Computed values

1. PtRu3 [Pm-3m, cubic], cell parameters taken from Fe3Pt: HSEsol (remark: without LO-TO splitting) highest Γ-point phonon frequency 214 cm^-1
2. Cu2RuSc3 [P4/mmm, tetragonal]: r2SCAN meta-GGA electrical resistivity at 300 K 14.7 μΩ·cm
3. CGeSi6 [R3m, rhombohedral]: r2SCAN meta-GGA lattice parameter a 3.712 Å, c 36.50 Å, D_calc 2.896 g/cc, average nearest-neighbor distance 2.193 Å, shortest Ge–neighbor distance in the first coordination shell 2.230 Å, longest Ge–neighbour distance in the first coordination sphere 2.405 Å
4. FeNbO4 [Pnc2], on the lattice of ScNbO4: GGA-PBEsol (remark: without LO-TO splitting) highest Γ-point phonon frequency 762 cm^-1 [experiment: unstrained FeNbO4 (monoclinic, ordered wolframite type, P2/c): highest zone-centre phonon 818 cm⁻¹ (powder, Raman)]
5. Cs2TiCl6 (cesium titanium(IV) chloride) [Fm-3m, cubic]: GGA-PBEsol V/N 29.3 A^3/atom [experiment: volume 29.64 Å³/atom (diffraction)]
6. NbPt6Ti [P4/mmm, tetragonal]: r2SCAN meta-GGA E_form -0.74 eV/atom
7. Mo3S8W [P-6m2, hexagonal], [1-100]–[0001] shear strain: +3.38%: PET-OMAD-S+D3(BJ) (machine-learned potential) lowest optical phonon frequency at Γ (imaginary shown as negative) 12.72 cm^-1
8. MgPt6Ag [Fm-3m]: EAM (force field) B0 240 GPa
9. As3Be2Ge2P [C2, monoclinic]: PBEsol+D3(BJ) conduction-band effective mass 0.30 m0
10. Sr2InBiO6 [C2/m]: MACE-MPA-0 (machine-learned potential) V/N 14.8 A^3/atom
11. χ-Co3W, biaxially strained by -3% in the (0001) plane: PBEsol+SOC calculated energy band gap 0.00 eV
12. Pb2SeSn2Te3 [R3m, rhombohedral], biaxially strained by +1% in the (0001) plane: HSE06 hybrid DFT (remark: doubtful: the cells may differ in a second way, such as a distortion that only some of them made, so their differences needn't come from the stated change) shortest Se–neighbor distance in the first coordination shell 3.050 Å, longest Se–neighbour distance in the first coordination sphere 3.130 Å
13. K2Li4AsSb [Pmm2]: r2SCAN meta-GGA orientationally averaged effective hole mass (harmonic average) 0.407 m0
14. TiAl3 [P63/mmc]: LAK V/N 15.8 A^3/atom
15. PdPt2Sc2Zr [C2/c, monoclinic]: r2SCAN meta-GGA D_calc 10.01 g/cc, average nearest-neighbor distance 2.740 Å, lattice parameter a 5.535 Å, cell parameter along the b axis 15.11 Å, c 5.537 Å, β (conventional cell) 103.7 °
16. Mo2Ru [I4/mmm, tetragonal]: PET-MAD-S 1.6 (machine-learned potential) (remark: without LO-TO splitting) highest Γ-point phonon frequency 249 cm^-1
17. Mg3Pb4S7 [R-3m, rhombohedral], +2.25% [0001] uniaxial strain: r2SCAN meta-GGA avg. transverse strain εT -0.714 %
18. AgSe2Y [P-3m1, trigonal]: WC conduction-band effective mass 0.56 m0
19. Ra2S3Sr [Immm, orthorhombic]: GGA-PBEsol ΘD (elastic) 223.9 K
20. Br2ILi [P6_3/mmc, hexagonal]: rev-vdW-DF2 conduction-band effective mass 0.33 m0
21. AlAu2Ta [P6_3/mmc, hexagonal], cell parameters taken from ZrAu2Al: HSEsol calculated energy band gap 0.00 eV
22. CuMgO4V [Cmcm, orthorhombic]: RPA@r2SCAN E_form -2.20 eV/atom
23. BeCuP [R-3m, rhombohedral]: GGA-PBEsol calculated energy band gap 0.79 eV
24. NPdV2 [R-3m, rhombohedral]: GGA-PBEsol E_form -0.83 eV/atom
25. Ga4N3P [P-43m, cubic]: r2SCANh calculated energy band gap 0.69 eV
26. HfZrO4 (hafnium zirconate) [P-42_1m, tetragonal]: HSE06 hybrid DFT calculated minimum direct band gap 5.436 eV
27. Hf2Mn3TiV6 [Immm, orthorhombic]: r2SCAN-L (remark: doubtful: it includes the strain energy of another functional's geometry) E_form -0.07 eV/atom
28. Cd2HgSSe3Zn [Cm, monoclinic]: r2SCAN meta-GGA calculated energy band gap 0.76 eV
29. Cs2KCo3Se6 [C2/m], -1.2% biaxial strain in the (100) plane: B1WC calculated energy band gap 1.54 eV
30. BaO6PbW2 [Fm-3m, cubic]: r2SCAN+rVV10 (remark: doubtful: the cell and its end members may not have kept one structure) mixing energy relative to BaWO3 and PbWO3 in the Pm-3m structure 1.265 meV atom⁻¹
31. GdLaMg2Pt4Sc4 [C2/m, monoclinic]: MACE-MPA-0 (machine-learned potential) E_form -0.90 eV/atom
32. P2Te5 [Fdd2, orthorhombic]: r2SCAN meta-GGA (remark: doubtful: it relaxed to a cell whose proportions differ from the given one's by over 8%) conduction-band effective mass 0.46 m0